Computed values

Sn$_{2}$SiGe$_{3}$ [Imm2], ε$_{biax}$ = +1% in the (001) plane by PET-OMat-S (machine-learned potential) -> volume per atom 28 Å³ per atom
FeCoC$_{2}$O$_{6}$ [R-3], ε$_{biax}$ = -0.8% in the (0001) plane by DFT (LDA) -> volume per atom 9 Å³ per atom
w-indium mononitride by AM05 -> volume per atom 16 Å³ per atom; vs expt.: volume 15.39 Å³/atom (diffraction)
ordered RuCl1.5Br1.5 [Amm2, #38], uniaxially strained by +1% along [100] by rev-vdW-DF2 -> volume per atom 24 Å³ per atom
cubic antiperovskite Ca$_{3}$NBi by DFT (r2SCAN) -> volume per atom 23 Å³ per atom; vs expt.: volume 23.36 Å³/atom (diffraction)
Cs2AuSbI6 [P4/mmm] by MACE-MPA-0 (machine-learned potential) -> volume per atom 45 Å³ per atom
Os [P63/mmc], +1% biaxial strain in the (11-20) plane by DFT (PBE) -> volume per atom 14 Å³ per atom; vs expt.: unstrained Os (P63/mmc): volume 13.98 Å³/atom (diffraction)
Hf2SnSe6 [Immm], at 2 GPa by MACE-MPA-0 (machine-learned potential) -> volume per atom 23 Å³ per atom